Simulation summary

formula, symmetry, system, functional, remark, result, experiment
CrNi4, I4/m, on the lattice of NbNi4, DFT (PBEsol), doubtful, largest spin moment on one atom 0.426 μB, -
CsMnI3, P6_3/mmc, +3% biaxial strain in the (0001) plane, DFT (PBE), -, "largest spin moment on one atom 4.229 μB; energy relative to the unstrained cell 4.219 meV/atom; mean in-plane stress, positive in tension 0.536 GPa", "unstrained CsMnI3 (P63/mmc): ordered moment = 3.7 μB (for Mn, at a low temperature, by neutron scattering)"
CuVGe2O6, C2/c, -, r2SCAN meta-GGA, -, largest spin moment on one atom 2.060 μB, -
MnCl2, C2/m, -, vdW-DF-cx, -, largest spin moment on one atom 4.566 μB, -
MnNBr, P-6m2, at 1 GPa, r2SCANh, not the ground state, largest spin moment on one atom 4.493 μB, -
LaCeO3, P3m1, -, PBEsol+D3(BJ), -, largest spin moment on one atom 0.780 μB, -
FeSi, P63/mmc, started as NiAs type, DFT-LDA, doubtful, largest spin moment on one atom 0.081 μB, -
NiN6H12O4, C2/m, +3.6% uniaxial strain along [010], r2SCAN+rVV10, -, "largest spin moment on one atom 1.572 μB; energy relative to the unstrained cell 0.627 meV/atom; uniaxial stress, positive in tension 1.025 GPa", -